Formula, Symmetry, System, Method, Result, measured
Tl2MnSnTe4, "I-42m, no. 121", -, r2SCAN meta-GGA, lattice parameter a 8.644 Å; c lattice constant 7.132 Å; density 6.811 g/cm^3; mean nearest-neighbour distance 2.978 Å; minimum distance from Mn to its nearest neighbors 2.781 Å; longest Mn–neighbour distance in the first coordination sphere 2.781 Å, a = 8.45 Å
Hf4Ti2SiGe3, "Amm2, no. 38", uniaxial strain ∥ [100]: -1.2%, r2SCAN meta-GGA, lattice parameter a 3.693 Å; length of lattice vector b 9.775 Å; c lattice constant 9.752 Å; density 9.960 g/cm^3; mean nearest-neighbour distance 2.625 Å; minimum distance from Ge to its nearest neighbors 2.523 Å, -
tetragonal platinum(II) sulfide, -, (001)-plane biaxial strain: -1.5%, r2SCAN meta-GGA, lattice parameter a 3.444 Å; c lattice constant 6.186 Å; density 10.28 g/cm^3; mean nearest-neighbour distance 2.314 Å; minimum distance from S to its nearest neighbors 2.314 Å; longest S–neighbour distance in the first coordination sphere 2.314 Å, "unstrained PtS (P42/mmc): density = 10.04 g/cm³ (298 K); unstrained PtS (tetragonal, B17, P42/mmc): a = 3.469, c = 6.109 Å"
ThCu2Sb2, P-3m1, +1.5% biaxial strain in the (0001) plane, r2SCAN meta-GGA, lattice parameter a 4.487 Å; c lattice constant 6.900 Å; density 8.319 g/cm^3; mean nearest-neighbour distance 2.729 Å; minimum distance from Th to its nearest neighbors 3.219 Å; longest Th–neighbour distance in the first coordination sphere 3.399 Å, -
SnWS2Se2, P-3m1, -, r²SCAN+rVV10, lattice parameter a 3.531 Å; c lattice constant 12.19 Å; density 6.618 g/cm^3; mean nearest-neighbour distance 2.555 Å, -
Ti2NiZn5, "I4/mmm, no. 139", -, r2SCAN meta-GGA, lattice parameter a 3.874 Å; c lattice constant 14.78 Å; density 7.207 g/cm^3; mean nearest-neighbour distance 2.610 Å, -
BaCuPS4, "I-4, no. 82", (001)-plane biaxial strain: +4.5%, HSE06 hybrid DFT, lattice parameter a 7.110 Å; c lattice constant 7.432 Å; density 3.183 g/cm^3; mean nearest-neighbour distance 2.261 Å; minimum distance from S to its nearest neighbors 2.056 Å; longest S–neighbour distance in the first coordination sphere 2.357 Å, -
HfRuRhIn, P-43m, -, r2SCAN meta-GGA, lattice parameter a 6.416 Å; density 12.51 g/cm^3; mean nearest-neighbour distance 2.764 Å; minimum distance from Ru to its nearest neighbors 2.744 Å; longest Ru–neighbour distance in the first coordination sphere 2.776 Å, -